Within MACE-MPA-0 (machine-learned potential), ordered Sn0.8Ge0.2S0.6Te0.4 in R3m is found to have a B0 of 25 GPa.
Within DFT-PBEsol, ordered HfGe0.5Si0.5O4 in I-4 is found to have an average electron effective mass of 1.20 m_e.
Within DFT-r2SCAN, a neutral Li interstitial in Ga2AlP3 in Cm (simulation box of 30 atoms) is found to have a maximum displacement of a host atom from its unrelaxed position of 0.069 angstrom.
Within DFT-PBEsol, ordered Al0.5In2.5GaN3As in Imm2 is found to have an excess enthalpy over a mechanical mixture of Amm2 In3GaN3As and Amm2 Al3GaN3As of 38.57 meV per atom.
The (100) surface of RbGaF4 in I-4m2 (7.4 Å film) was studied in HSE06@PBE, where its conduction band minimum below the vacuum level equals 3.05 eV.
A substitutional In impurity at the Si site in a sheet of SiTe2 (silicon ditelluride) (25% In substitution) was studied in DFT-PBEsol, where its mean density of states in a window of roughly ±0.4 eV centred on EF equals 0.463 states/eV per atom.
Within PBE+D3(BJ), a neutral Al-site vacancy (site 1 of 2) in CuAgAl2Se4 in I-4 (32-atom cell, μi = μi(pure element)) (remark: doubtful: it includes the strain energy of another functional's geometry) is found to have a defect formation energy of 3.34 eV.
The (0001) surface of beta-Ge3N4 in P63/m (7.7 Å film) was studied in DFT (LDA), where its IP equals 6.17 eV.
In the lab, bulk SiO2 (α-quartz, P3121) shows a band gap of 8.9 eV. Within DFT-PBEsol, the (0001) surface of α-quartz SiO2 in P3221 (7.3 Å film) is found to have a calculated bandgap energy of 3.38 eV.
Cd substituting for Ga in InGaO3 in P63/mmc (1 in 6) was studied in vdW-DF-C09 (remark: doubtful: it includes the strain energy of another functional's geometry), where its substitution energy E_sub equals 3.72 eV.
Within PBE+D3(BJ), the (11-20) surface of Ga2AlAs3 in P3m1 (4.0 Å film) is found to have an IP of 5.33 eV.
Within DFT-PBE, a neutral Sc-on-Au antisite in Sc2AuGaTe5 in P3m1 (36-atom cell, μi = μi(pure element)) (remark: doubtful: it includes the strain energy of another functional's geometry) is found to have a defect formation energy of -3.21 eV.
ordered Nb0.5Ta0.5TiO4 in C2/m was studied in LAK (remark: doubtful), where its mean density of states in a window of roughly ±0.4 eV centred on EF equals 0.349 states/eV per atom and its spin polarization near the Fermi level equals 70.17 %.
Within PBE+D3(BJ), ordered W0.5Mo0.5Te0.5S0.5Se in Pm is found to have a cell volume per atom of 20.2 Å^3/atom.
Experimentally, CoTiO3 (R-3) has a volume of 10.31 Å³/atom (diffraction). ilmenite-type cobalt titanium trioxide was studied in PET-OMat-S (machine-learned potential), where its cell volume per atom equals 10.5 Å^3/atom.
Within DFT-PBE, ordered NbAs0.5P0.5 in Pc is found to have a heat of formation of -0.85 eV atom⁻¹.
The (110) surface of TaAs (tantalum monoarsenide) in I41md (4.9 Å thick) was studied in PW91, where its work function φ equals 4.64 eV.
Within DFT-PBE, Cu (copper) is found to have a mean density of states in a window of roughly ±0.2 eV centred on EF of 0.298 states/eV per atom and a Fermi-surface average of vF of 10.91 10⁵ m/s.
When YVO4 (I41/amd) is measured, a = 7.105, c = 6.29 Å (wakefieldite). YVO4 in I41/amd was studied in DFT-r2SCAN, where its lattice parameter a equals 7.131 angstrom and its c equals 6.296 angstrom.
Pb substituting for Sb in a sheet of SbNbSe4 (under +3% of biaxial strain in its plane, 25% Pb) was studied in DFT-PBE, where its mean density of states in a window of roughly ±0.4 eV centred on EF equals 0.257 states/eV per atom.
The (110) surface of nantokite (copper monochloride) (7.7 Å thick) was studied in DFT-PBE (remark: doubtful: the cells may differ in a second way, such as a distortion that only some of them made, so their differences needn't come from the stated change), where its IP equals 5.25 eV.
The (110) surface of NbO (niobium(II) oxide) in Pm-3m (9.9 Å thick) was studied in DFT-PBEsol, where its work function φ equals 3.19 eV.
Within DFT-r2SCAN, a substitutional Co impurity at the Pt site in pyrite-type platinum diantimonide in Pa-3 (1/8 substitution) is found to have a mean density of states in a window of roughly ±0.4 eV centred on EF of 0.266 states/eV per atom.
In2GaAs3 in Cm was studied in DFT-r2SCAN, where its lattice parameter a equals 7.309 angstrom, its unit-cell parameter b equals 12.64 angstrom, its c equals 4.206 angstrom, its density equals 5.480 g/cm3, its ⟨dNN⟩ equals 2.520 angstrom and its As–neighbour distance averaged over the 4 closest atoms equals 2.583 angstrom.
HfZr2TiS4O4 in C2 was studied in DFT-PBEsol (remark: doubtful), where its average electron effective mass equals 0.54 m_e.
Within PET-OMat-S (machine-learned potential), a substitutional Ga impurity at the Al site in ordered Rb0.5K0.5AlF4 in Cmmm (1/4 substitution) is found to have a substitution energy E_sub of 3.81 eV.
Se substituting for S (site 3 of 3) in Mo4S3Te5 in Pm (1 in 6) was studied in LAK, where its calculated maximum gap around the Fermi energy equals 0.710 eV and its calculated energy of the lowest unoccupied state relative to the highest occupied state equals 0.710 eV.
Within DFT-PBE, AlBN2(11-20) in R3m (8.6 Å thick) is found to have a conduction band minimum below the vacuum level of 2.58 eV.
A neutral Cu-on-Al antisite (site 5 of 5) in CuAl7 in P2/m (32-atom supercell, Cu-rich conditions) was studied in DFT-r2SCAN, where its defect formation energy equals -0.25 eV.
A substitutional Fe impurity at the Al site (next to 6 Al, 4 Cu and 4 Ru) in RuCu2Al3 in Pmma (1/12 substitution) was studied in DFT-PBEsol, where its mean density of states in a window of roughly ±0.4 eV centred on EF equals 0.343 states/eV per atom, its spin polarization near the Fermi level equals -4.35 %, its total magnetic moment per cell equals 3.091 Bohr magnetons and its largest atomic spin magnetic moment equals 2.679 Bohr magnetons.
A substitutional Al impurity at the Si site (site 9 of 9) in CSi3 in Pm (1/18 substitution) was studied in DFT (LDA) (remark: doubtful: it includes the strain energy of another functional's geometry), where its substitution energy E_sub equals -0.59 eV.
A 2D sheet of ScNbN2Br2 in Pmm2 (2-layer) was studied in PBE+D3(BJ) (remark: doubtful), where its IP equals 6.89 eV.